Computed values

Within HSE06@PBE, the (10-10) surface of Cs5RbCl6 (P-3m1) (12.6 Å film) is found to have a computed E_g (direct) of 4.538 eV. Within LDA, a freestanding sheet of zirconium nitride bromide (No. 59) (2 layers) is found to have a computed E_g (direct) of 1.755 eV. Within WC, the (11-20) Mg2SrN2 surface (No. 164) (7.3 Å film) is found to have a computed E_g (direct) of 0.687 eV. the (1 1 0) TaAgS3 surface (No. 63) (9.9 Å film) was studied in rev-vdW-DF2, where its computed E_g (direct) equals 0.526 eV. Within PBE0@PBE, the (11-20) AlGaB2N4 surface (No. 156) (5.7 Å film) is found to have a computed E_g (direct) of 4.052 eV. zinc-blende aluminium phosphide was studied in PW91, where its computed E_g (direct) equals 3.286 eV. As measured, it has a smallest direct gap of 3.62 eV (experimental value from Madelung's handbook). Within HSE06@PBE, a sheet of brucite MgH2O2 (P-3m1) (3 layers) is found to have a computed E_g (direct) of 5.029 eV. Within HSE06, a sheet of BiSbSe3 (R3m) (2 layers) is found to have a computed E_g (direct) of 0.745 eV. Within PBE, the (1 0 0) Al2GaAs3 surface (No. 119) (4.1 Å film) is found to have a computed E_g (direct) of 1.793 eV. The (001) surface of rock-salt BaSe (Fm-3m) (9.8 Å film) was studied in HSE06@PBE, where its computed E_g (direct) equals 2.773 eV. Experimentally, bulk BaSe (NaCl type, Fm-3m) has a smallest direct gap of 3.66 eV (single crystal, 2 K, direct gap at X point). Within revTPSS, the (1 0 0) aluminium tantalate surface (No. 12) (11.6 Å film) is found to have a computed E_g (direct) of 4.137 eV. InSc2N3 (No. 164) was studied in PBEsol, where its computed E_g (direct) equals 2.064 eV. The (100) surface of SrCaSi (Pnma) (8.1 Å film) was studied in LDA, where its computed E_g (direct) equals 0.176 eV. A freestanding sheet of r-boron nitride (No. 160) (2 layers) was studied in PBE0@PBE, where its computed E_g (direct) equals 6.659 eV. In experiments on BN (hexagonal (h-BN), P63/mmc), the smallest direct gap is 6.45 eV (film, doped, 300 K, photocurrent excitation spectroscopy). The (110) surface of CoSbO4 (Imma) (4.2 Å film) was studied in vdW-DF, where its computed E_g (direct) equals 0.490 eV. the (11-20) Tl3Cl2I surface (No. 187) (9.2 Å film) was studied in PBE0@PBE, where its computed E_g (direct) equals 4.053 eV. rock-salt sodium hydride was studied in HSE06@PBE, where its computed E_g (direct) equals 5.831 eV. A sheet of In2GaSe3 (Cm) (2 layers) was studied in HSE06@PBE, where its computed E_g (direct) equals 1.721 eV. Within PBEsol, the (11-20) ordered Ge0.25Si0.75 surface (No. 160) (9.7 Å film, hydrogen-capped) is found to have a computed E_g (direct) of 0.926 eV. Within HSE06@PBE, a freestanding sheet of CdGeSe2 (No. 160) (1 layer) is found to have a computed E_g (direct) of 0.856 eV. the (0001) α-gallia surface (6.7 Å film) was studied in HSE06@PBE, where its computed E_g (direct) equals 4.943 eV. Measurements on bulk Ga2O3 (corundum, R-3c) find a smallest direct gap of 5.32 eV. The (100) surface of HfO2 (P42/nmc) (7.2 Å film) was studied in rev-vdW-DF2, where its computed E_g (direct) equals 3.673 eV. Experiment gives bulk HfO2 (monoclinic, P21/c) a smallest direct gap of 5.61 eV (powder, 300 K, diffuse reflectance). A freestanding sheet of 2H-tungsten telluride (1 layer) was studied in HSE06@PBE, where its computed E_g (direct) equals 1.534 eV. the (1 0 0) ordered Si0.5Ge0.5 surface (No. 51) (7.9 Å film, hydrogen-capped) was studied in HSE06@PBE, where its computed E_g (direct) equals 1.891 eV.